First-principles data

CeAuGe in P6_3mc, No. 186 was studied in r2SCAN (remark: the magnetic order is undecided), where its largest atom-resolved magnetic moment equals 1.02 μ_B, its μ0M equals 0.00 T and its absolute DOS spin polarization at EF equals 0.00 %. Experiment gives CeAuGe (P63mc) an ordered moment of 1.1 μB (for Ce, neutron powder diffraction).
Within r2SCAN, NbFeAl in Amm2, No. 38 is found to have a largest atom-resolved magnetic moment of 2.43 μ_B, a μ0M of 0.26 T, an absolute DOS spin polarization at EF of 25 % and a magnetic energy difference ΔE = E_other − EFM (lowest-energy other order) of -37 meV per magnetic atom.
HgNi8Co3(PO4)8 in P1, No. 1 was studied in r2SCAN+U (remark: the magnetic order is undecided), where its largest atom-resolved magnetic moment equals 2.61 μ_B, its μ0M equals 0.06 T and its magnetic energy difference ΔE = E_other − EFM (lowest-energy other order) equals -5 meV per magnetic atom.
Co2NbTe2 in Pnma, No. 62 was studied in r2SCAN+rVV10, where its largest atom-resolved magnetic moment equals 1.24 μ_B, its μ0M equals 0.00 T, its absolute DOS spin polarization at EF equals 0.00 % and its magnetic energy difference ΔE = E_other − EFM (lowest-energy other order) equals -19 meV per magnetic atom.
Zr4FePt in I422, No. 97 was studied in r2SCAN, where its largest atom-resolved magnetic moment equals 2.56 μ_B, its μ0M equals 0.22 T, its absolute DOS spin polarization at EF equals 22 % and its magnetic energy difference ΔE = E_other − EFM (lowest-energy other order) equals 12 meV per magnetic atom.
Within r2SCAN, Rb2NpF6 in Cmcm, No. 63 is found to have a largest atom-resolved magnetic moment of 2.58 μ_B, a μ0M of 0.00 T and a magnetic energy difference ΔE = E_other − EFM (lowest-energy other order) of -2 meV per magnetic atom.
Within r2SCAN, Co15B16Sb in Cm, No. 8 is found to have a largest atom-resolved magnetic moment of 0.38 μ_B, a μ0M of 0.00 T and an absolute DOS spin polarization at EF of 0.00 %.
InRuO4 in P2/c, No. 13 was studied in r2SCAN, where its largest atom-resolved magnetic moment equals 1.40 μ_B, its μ0M equals 0.00 T and its magnetic energy difference ΔE = E_other − EFM (lowest-energy other order) equals -82 meV per magnetic atom.
Within HSE06, Bi16O25 in I-42m (remark: the magnetic order is undecided) is found to have a largest atom-resolved magnetic moment of 0.71 μ_B and a μ0M of 0.03 T.
Within r2SCAN+rVV10, defect chalcopyrite manganese thiogallate is found to have a largest atom-resolved magnetic moment of 4.18 μ_B, a μ0M of 0.00 T and a magnetic energy difference ΔE = E_other − EFM (lowest-energy other order) of -8 meV per magnetic atom.
CoPt8 in I4/mmm, No. 139 was studied in r2SCAN, where its largest atom-resolved magnetic moment equals 2.37 μ_B, its μ0M equals 0.40 T, its absolute DOS spin polarization at EF equals 16 % and its magnetic energy difference ΔE = E_other − EFM (lowest-energy other order) equals 25 meV per magnetic atom.
Within r2SCAN+rVV10, VTeS in R3m, No. 160 (remark: the magnetic order is undecided) is found to have a largest atom-resolved magnetic moment of 0.99 μ_B, a μ0M of 0.18 T, an absolute DOS spin polarization at EF of 95 % and a magnetic energy difference ΔE = E_other − EFM (lowest-energy other order) of 3 meV per magnetic atom.
Within r2SCAN+U, CaCrF6 in R-3, No. 148 (remark: the magnetic order is undecided) is found to have a largest atom-resolved magnetic moment of 1.63 μ_B, a μ0M of 0.20 T and a magnetic energy difference ΔE = E_other − EFM (lowest-energy other order) of 0.0 meV per magnetic atom.
Within r2SCAN, tetrataenite (FeNi) is found to have a largest atom-resolved magnetic moment of 2.95 μ_B, a μ0M of 1.85 T, an absolute DOS spin polarization at EF of 55 % and a magnetic energy difference ΔE = E_other − EFM (lowest-energy other order) of 137 meV per magnetic atom. Experiment gives FeNi (alloy, Fm-3m) an ordered moment of 2.6 μB (for Fe, neutron diffuse scattering). Experiment gives FeNi (Fm-3m) a saturation magnetisation of 1.596 T (298 K).
Gd3AlO6 in Cmc2_1, No. 36 was studied in r2SCAN (remark: the magnetic order is undecided), where its largest atom-resolved magnetic moment equals 6.86 μ_B, its μ0M equals 0.60 T and its magnetic energy difference ΔE = E_other − EFM (lowest-energy other order) equals -3 meV per magnetic atom.
Ba8Zr7VO24 in I4/mmm, No. 139 was studied in r2SCAN0 (remark: the magnetic order is undecided), where its largest atom-resolved magnetic moment equals 0.83 μ_B, its μ0M equals 0.00 T and its magnetic energy difference ΔE = E_other − EFM (lowest-energy other order) equals 0.0 meV per magnetic atom.
Cu16Zn7CrSn8S32 in C2, No. 5 was studied in HSEsol (remark: the magnetic order is undecided), where its largest atom-resolved magnetic moment equals 3.29 μ_B and its μ0M equals 0.04 T.
Within r2SCAN, Ba8Nb7ReO28 in Cm, No. 8 (remark: the magnetic order is undecided) is found to have a largest atom-resolved magnetic moment of 0.74 μ_B, a μ0M of 0.03 T and a magnetic energy difference ΔE = E_other − EFM (lowest-energy other order) of 0.0 meV per magnetic atom.
Within r2SCAN+rVV10, Y4OsTe in Pnma, No. 62 (remark: the magnetic order is undecided) is found to have a largest atom-resolved magnetic moment of 0.07 μ_B, a μ0M of 0.03 T and an absolute DOS spin polarization at EF of 10 %.
CrAl35As18P18 in Pm, No. 6 was studied in r2SCANh (remark: the magnetic order is undecided), where its largest atom-resolved magnetic moment equals 2.95 μ_B and its μ0M equals 0.02 T.
Sn24Ge7WTe32 in R3m was studied in r2SCAN+rVV10, where its largest atom-resolved magnetic moment equals 2.14 μ_B, its μ0M equals 0.02 T, its absolute DOS spin polarization at EF equals 79 % and its magnetic energy difference ΔE = E_other − EFM (lowest-energy other order) equals 30 meV per magnetic atom.
Within r2SCAN+rVV10, PbBi2NiO6 in P2_1/c, No. 14 is found to have a largest atom-resolved magnetic moment of 1.60 μ_B, a μ0M of 0.00 T and a magnetic energy difference ΔE = E_other − EFM (lowest-energy other order) of -17 meV per magnetic atom.
UCrC2 in Pnma, No. 62 was studied in r2SCAN, where its largest atom-resolved magnetic moment equals 1.49 μ_B, its μ0M equals 0.00 T, its absolute DOS spin polarization at EF equals 0.00 % and its magnetic energy difference ΔE = E_other − EFM (lowest-energy other order) equals -55 meV per magnetic atom.
Mg2MnIr5B2 in P4/mbm, No. 127 was studied in r2SCAN, where its largest atom-resolved magnetic moment equals 3.42 μ_B, its μ0M equals 0.00 T, its absolute DOS spin polarization at EF equals 0.00 % and its magnetic energy difference ΔE = E_other − EFM (lowest-energy other order) equals -127 meV per magnetic atom.
Within r2SCAN, Ni7InS16 in R-3, No. 148 is found to have a largest atom-resolved magnetic moment of 1.36 μ_B, a μ0M of 0.06 T, an absolute DOS spin polarization at EF of 26 % and a magnetic energy difference ΔE = E_other − EFM (lowest-energy other order) of -82 meV per magnetic atom.
UZrN2 in R-3m, No. 166 was studied in r2SCAN, where its largest atom-resolved magnetic moment equals 1.64 μ_B, its μ0M equals 0.46 T, its absolute DOS spin polarization at EF equals 11 % and its magnetic energy difference ΔE = E_other − EFM (lowest-energy other order) equals 13 meV per magnetic atom.
La24MgAl7O48 in Cm, No. 8 was studied in HSE06 (remark: the magnetic order is undecided), where its largest atom-resolved magnetic moment equals 0.56 μ_B and its μ0M equals 0.01 T.
ZrTi6Sn4 in R-3m, No. 166 was studied in r2SCAN, where its largest atom-resolved magnetic moment equals 0.72 μ_B, its μ0M equals 0.00 T, its absolute DOS spin polarization at EF equals 0.00 % and its magnetic energy difference ΔE = E_other − EFM (lowest-energy other order) equals -5 meV per magnetic atom.
Within r2SCAN, Nb12InSn3 in Pmmm, No. 47 (remark: the magnetic order is undecided) is found to have a largest atom-resolved magnetic moment of 0.12 μ_B, a μ0M of 0.09 T, an absolute DOS spin polarization at EF of 6 % and a magnetic energy difference ΔE = E_other − EFM (lowest-energy other order) of 2 meV per magnetic atom.
K3Eu(PO4)2 in P2_1/m, No. 11 was studied in r2SCAN (remark: the magnetic order is undecided), where its largest atom-resolved magnetic moment equals 5.97 μ_B, its μ0M equals 0.35 T and its magnetic energy difference ΔE = E_other − EFM (lowest-energy other order) equals 0.0 meV per magnetic atom.
NbSe7F48 in R-3 was studied in r2SCAN (remark: the magnetic order is undecided), where its largest atom-resolved magnetic moment equals 0.16 μ_B, its μ0M equals 0.01 T and its magnetic energy difference ΔE = E_other − EFM (lowest-energy other order) equals 0.0 meV per magnetic atom.
NiRh2 in I4/mmm, No. 139 was studied in r2SCAN (remark: the magnetic order is undecided), where its largest atom-resolved magnetic moment equals 1.02 μ_B, its μ0M equals 0.76 T, its absolute DOS spin polarization at EF equals 1 % and its magnetic energy difference ΔE = E_other − EFM (lowest-energy other order) equals 2 meV per magnetic atom.